compound; space group; case; experimental value; method; remark; result
tungsten phosphide; Fm3̄m; under 2.5 GPa pressure; -; LDA (VWN); doubtful: it includes the strain energy of another functional's geometry; ΔH relative to the WC structure type 845.6 meV/atom
scandium tantalate; P4̄m2; under 4.5 GPa pressure; -; GW (G0W0 from PBE); -; computed direct gap Eg,dir 4.440 eV
Li₄TlCrO₄; Fmm2; -; -; DFT-r2SCAN; -; largest local magnetic moment (spin contribution) 2.870 μ_B
Ta2O5; I4/mmm; -; -; DFT-PBE; -; energy relative to the Pmm2 phase 66.11 meV/atom
Ni5AuSn2; Amm2; -; -; DFT-PBEsol; -; cell volume per atom 13.4 A^3/atom
BaSrHf₂O₆; P4/mmm; +1.2% [001] uniaxial strain; -; rev-vdW-DF2; -; computed bandgap energy 3.63 eV
Pb₄MgSnTe₆; P3̄m1; -; -; MACE-MPA-0 (machine-learned potential); without LO-TO splitting; highest phonon wavenumber at q = 0 (without LO–TO splitting) 198 cm⁻¹
MoCo₂; Fd3̄m; -; -; r2SCAN+rVV10; -; "DOS within ~0.2 eV of EF 0.956 states/eV per atom; spin polarization P close to the Fermi level -26.14 %; largest local magnetic moment (spin contribution) 1.924 μ_B"
IrNi₃GeSi₃; Pm; -; -; DFT-PBEsol; -; DOS within ~0.2 eV of EF 0.275 states/eV per atom
In₂Al₅AsSb₄P₂; Cm; -1% [100] uniaxial strain; -; MACE-MPA-0 (machine-learned potential); -; "elastic strain energy 0.428 meV/atom; tension-positive uniaxial stress -0.494 GPa"
Y₂CdS₄ thiospinel; -; ε_biax = +3% in the (001) plane; -; PBE0; -; computed bandgap energy 2.81 eV
zirconium titanate; I4̄m2; -; ZrTiO4 (alloy, Pbcn): band gap 3.65 eV (diffuse reflectance at room temperature); GW (G0W0 from PBEsol); -; computed bandgap energy 3.82 eV
Ni₄GeSi₃; Pm; ε_biax = -0.8% in the (001) plane; -; DFT-PBE; -; "longest Si–neighbour distance in the first coordination sphere 2.723 Å; out-of-plane strain normal to (001) 0.860 %"
Ti₃P₂S₃; P6̄2m; -; -; DFT-PBEsol; -; computed bandgap energy 0.00 eV
W₃MoO₁₂; P4; ε_biax = -2.4% in the (100) plane; -; AM05; -; electron effective mass 0.22 m_e
Zr₂HfS₆; P3̄m1; -; -; DFT-PBE; -; min. optical phonon freq. at Γ (imag. as negative) 50.42 cm⁻¹